{"compound": "tetragonal ZrIr6Al", "space_group": "P4/mmm, #123", "method": "HSE06 hybrid DFT", "remark": "without LO-TO splitting", "highest zone-center phonon frequency [cm-1]": 273}
{"compound": "cubic CuH", "space_group": "Fm-3m, #225", "method": "DFT (PBEsol)", "volume [Å³/atom]": 7.0, "lab value": "CuH (P63mc): volume 8.36 Å³/atom (diffraction)"}
{"compound": "triclinic W2Rh2CoAl5", "space_group": "P1, #1", "system": "chemically ordered, Cm", "method": "optPBE-vdW", "density of states within about 0.4 eV of the Fermi level [states/eV per atom]": 0.447}
{"compound": "alpha-MnSO4", "system": "[010], [100] shear strain component = +4.5%", "method": "mBJ", "largest spin moment on one atom [μB]": 4.629, "lab value": "unstrained MnSO4 (Cmcm): ordered moment 4.8 μB (for Mn, 4.2 K, neutron powder diffraction)"}
{"compound": "Y4Co3Zn", "space_group": "Pmm2", "system": "+0.5% biaxial strain in the (010) plane", "method": "r2SCAN meta-GGA", "remark": "doubtful: it relaxed to a cell whose proportions differ from the given one's by over 8%", "net magnetic moment [μB/atom]": 0.22}
{"compound": "tetragonal Pu2Rh2In", "space_group": "P4/mbm, #127", "system": "[110], [001] shear strain component = +4.5%", "method": "PBEsol+D3(BJ)", "density of states within about 0.2 eV of the Fermi level [states/eV per atom]": 2.694, "spin polarisation near the Fermi level [%]": 82.53, "largest spin moment on one atom [μB]": 4.571}
{"compound": "monoclinic NbMo3SSe7", "space_group": "Pm, #6", "method": "r2SCAN+D3(BJ)", "mean distance from the Nb site to its 6 nearest neighbours [Å]": 2.546}
{"compound": "InGa2AlSb4", "space_group": "C2", "method": "DFT (PBEsol)", "onset of strong absorption (10 per μm) [eV]": 1.421, "reflectance at 589 nm [%]": 45.83, "refractive index at 589 nm": 4.127, "extinction coefficient at 589 nm": 2.046, "refractive index at 193 nm": 0.710, "extinction coefficient at 193 nm": 2.122}
{"compound": "Ba2GaNbO6", "space_group": "Fm-3m", "method": "mTASK", "calculated smallest direct gap [eV]": 4.538}
{"compound": "Hf2FeNi9", "space_group": "P4/mmm", "method": "DFT (PBEsol)", "net magnetic moment [μB/atom]": 0.41}
{"compound": "orthorhombic BaNiO2", "space_group": "Cmcm, #63", "system": "biaxially strained by +0.8% in the (100) plane", "method": "DFT-LDA", "calculated smallest direct gap [eV]": 0.336}
{"compound": "rhombohedral Ga3N2Sb", "space_group": "R32, #155", "method": "rVV10", "mean electron effective mass [m_e]": 0.18}